Calculated properties

A (001) slab of In3Pd2Sr2 (space group C2/m) (13.9 Å slab) was studied in rMS-RPBEl, where its mean density of states in a window of roughly ±0.2 eV centred on EF equals 0.573 states/eV per atom.
Within HSE06, a (010) slab of Mo2RhTa3 (space group Cmmm) (20.1 Å slab) is found to have a theoretical E_gap of 0.0 eV.
Within HISS+SOC, a (010) slab of AgBiSe3Sr (space group P2_1/m) (8.4 Å slab) is found to have a valence band maximum below the vacuum level of 5.9 eV.
Within r2SCAN, the (110) surface of CaSc4Zn5 (space group P4/mmm) (4.7 Å film) is found to have a work function of 3.5 eV.
Au3In3Pd2 (space group P31m) was studied in r²SCAN+SOC, where its mean density of states in a window of roughly ±0.4 eV centred on EF equals 0.232 states/eV per atom.
Mn incorporated on the Mo sublattice in Mo2Ti (space group Fd-3m) (1 in every 16 substituted) was studied in LDA (remark: doubtful: it includes the strain energy of another functional's geometry), where its substitution energy equals -0.2 eV.
Within HSE06, a (11-20) slab of BrF6Rb (space group R-3m) (11.7 Å slab) is found to have a theoretical lowest direct bandgap of 5.258 eV.
Within HSE06+D3(BJ), Pt4S2Se3Te3 (space group P1) is found to have a mean density of states in a window of roughly ±0.4 eV centred on EF of 0.201 states/eV per atom.
LTO La2NiO4 was studied in r2SCAN, where its maximum local spin moment equals 1.659 μ_B. When La2NiO4 (Cmce) is measured, the ordered moment is 1.7 μB (for Ni, roughly, by neutron diffraction).
Cu incorporated on the Ni sublattice in wolframite-type MoNiO4 (space group P2/c) (1 in every 4 substituted) was studied in r2SCAN (remark: not the ground state), where its unit-cell edge length a equals 4.583 Å, its unit-cell edge length b equals 5.694 Å, its length of lattice vector c equals 4.847 Å, its average distance from the dopant site to its 6 nearest neighbors equals 2.058 Å and its relative change in volume per atom equals 0.517 %.
Ba2IrCuO6 (space group I4/m) was studied in r2SCAN, where its spin polarisation of the electronic states near the Fermi level equals 42.07 %.
A (100) slab of PtRh2Ru (space group I-4m2) (9.5 Å slab) was studied in HSE03 (remark: doubtful: it includes the strain energy of another functional's geometry), where its surface energy per unit area equals 2.7 J/m^2.
Within r2SCAN, a neutral In-on-Zn antisite in CaInZn (space group P31m) (27-atom supercell) is found to have a mean density of states in a window of roughly ±0.4 eV centred on EF of 0.522 states/eV per atom.
A (101) slab of Au3Mg2Ti (space group P4/mmm) (12.0 Å slab) was studied in PBEsol, where its mean density of states in a window of roughly ±0.2 eV centred on EF equals 0.595 states/eV per atom, its spin polarisation of the electronic states near the Fermi level equals 11.81 % and its maximum local spin moment equals 0.777 μ_B.
Within PET-OMat-S (machine-learned potential), Ni5Si (space group Cmmm) is found to have a formation energy from the elements of -0.3 eV per atom.
Within HLE17, an isolated sheet of S3Ti (space group Cmcm) (3 layers thick) is found to have an electron affinity (EA) of 6.3 eV.
Within PBEsol, Ge2Si7Sn3 (space group Cm) is found to have a formation energy from the elements of 0.1 eV per atom.
BaCo2Si2 (space group I4/mmm) was studied in MACE-MPA-0 (machine-learned potential), where its elastic stiffness c44 equals 49.66 GPa, its Poisson's ratio (Voigt–Reuss–Hill average) equals 0.282, its polycrystalline P-wave velocity equals 4.995 km s⁻¹, its isotropic aggregate VS equals 2.754 km s⁻¹ and its elastic Debye temperature θD equals 340.9 K.
A neutral Se-on-Pt antisite (site 1 of 4) in Pt4S3Se7Ti (space group P3m1) (relative to the pure elements, supercell of 45 atoms) was studied in r²SCAN+D3(BJ), where its defect formation enthalpy ΔHf equals 1.9 eV.
Within r2SCAN, Ge incorporated on the Al sublattice in Al2Co3Mn (space group P4/mmm) (1 in every 8 substituted) is found to have a unit-cell edge length a of 2.859 Å, a length of lattice vector c of 8.480 Å, an average distance from the dopant site to its 8 nearest neighbors of 2.441 Å and a relative change in volume per atom of 0.465 %.
Within rev-vdW-DF2, HfS2Se2Ti (space group P2/m) is found to have a theoretical E_gap of 0.0 eV.
Al5As5InSb (space group Pm) was studied in PBEsol, where its harmonic average of the effective mass of holes over crystal directions equals 0.205 m₀ and its enthalpy of mixing ΔH_mix from the Pm end members InAl5Sb6 and InAl5As6 equals 19.90 meV per atom.
A (100) slab of C2NTi6 (space group P4_2/mnm) (7.4 Å slab) was studied in PBEsol, where its mean density of states in a window of roughly ±0.2 eV centred on EF equals 0.855 states/eV per atom.
Within HISS, the (311) surface of L12 CrPt3 (space group Pm-3m) (7.0 Å film) (remark: doubtful: the result may have an error that comes from the set-up or the analysis) is found to have a maximum local spin moment of 3.583 μ_B.